[r2SCAN+U] Li4Mn2TiSnO8 (P4_122): largest atomic magnetic moment = 4.14 μB, saturation magnetization = 0.00 T, energetic preference for ferromagnetism over the lowest-lying alternative ordering = -37 meV per magnetic atom
[r2SCAN meta-GGA] MgMnAl4Te8 (P-4): calculated minimum direct energy gap = 2.08 eV
[a hydrogen-like model (on r2SCAN+rVV10's band mass)] CdGa4Sb4Se (R3m), La incorporated on the Cd sublattice (remark: a hydrogen-like estimate): deepest defect level from the nearest band edge (HSE06) = 0.01 eV, lanthanum donor binding energy below the conduction band edge with the HSE06 hybrid functional = 0.01 eV
[r2SCAN meta-GGA] orthorhombic IrSi, (001)-oriented surface: work function = 4.8 eV [measured: IrSi (Pnma): work function 5.08 eV (photoemission in UHV)]
[r2SCAN meta-GGA] Cu6PtO8 (C2/m), (101)-oriented surface, slab: large: adsorption energy of H2O calculated with the r²SCAN functional = -1.29 eV, adsorption energy of NH3 calculated with the r²SCAN functional = -2.03 eV, r2SCAN adsorption energy difference (H2O minus NH3) = 0.74 eV
[r2SCAN meta-GGA] Ca9As2Se6 (Cmcm): shear elastic modulus = 20 GPa, modulus of elasticity in tension = 51 GPa
[r2SCAN meta-GGA] LaReBeB3 (Cmmm): E_form = -0.3 eV atom⁻¹
[r2SCAN meta-GGA] CsZr14S12 (Cmmm): magnetization M = 0.0 μB per atom